{"compound": "MgHgZnTe3", "space_group": "Cm", "system": "on the lattice of CdHgZnTe3", "method": "r2SCAN", "computed electronic band gap [eV]": 1.19}
{"compound": "InAlP2", "space_group": "Cm", "method": "GW (G0W0@PBE)", "computed electronic band gap [eV]": 2.17, "measured": "In0.5Al0.5P (zincblende random alloy, F-43m): smallest direct gap = 2.6 eV (film, low-temperature optical absorption)"}
{"compound": "AlB₃N₄", "space_group": "Pmm2", "system": "P = 2 GPa", "method": "HSE06@PBE", "computed electronic band gap [eV]": 3.66}
{"compound": "Sr₂PbTi₃O₉", "space_group": "P4/mmm", "system": "P = 16 GPa", "method": "r2SCAN", "computed electronic band gap [eV]": 2.38}
{"compound": "Ru3Se4", "system": "sheet", "method": "PBEsol", "computed electronic band gap [eV]": 0.00}
{"compound": "Pb₂SeTe", "space_group": "P4mm", "system": "+1% strain along [001], no Poisson relaxation", "method": "HSE06@PBE", "computed electronic band gap [eV]": 0.80, "measured": "unstrained PbSe0.5Te0.5 (alloy, Fm-3m): band gap = 0.3 eV (300 K, optical gap)"}
{"compound": "TiVO₄", "space_group": "Cmmm", "system": "under biaxial strain of +1% in the (010) plane", "method": "PBEsol+U", "computed electronic band gap [eV]": 1.12}
{"compound": "MgZn₅Se₆", "space_group": "P3m1", "system": "under biaxial strain of +1.6% in the (101̄0) plane", "method": "LDA", "computed electronic band gap [eV]": 1.20}
{"compound": "Ti₂AlN₃", "space_group": "P3̄m1", "system": "P = 8 GPa", "method": "r2SCAN", "computed electronic band gap [eV]": 0.00}
{"compound": "TiFeO4", "space_group": "C222", "system": "-1.5% uniaxial strain along [110]", "method": "PBEsol", "computed electronic band gap [eV]": 0.00}
{"compound": "Na₂TaNbO₆", "space_group": "R3", "method": "HSE06", "computed electronic band gap [eV]": 4.05}
{"compound": "magnesium oxide", "space_group": "Fm3̄m", "system": "-1.6% [111] uniaxial strain", "method": "PBE0@PBE", "computed electronic band gap [eV]": 7.60, "measured": "unstrained MgO (Fm-3m): band gap = 7.77 eV (reflectance)"}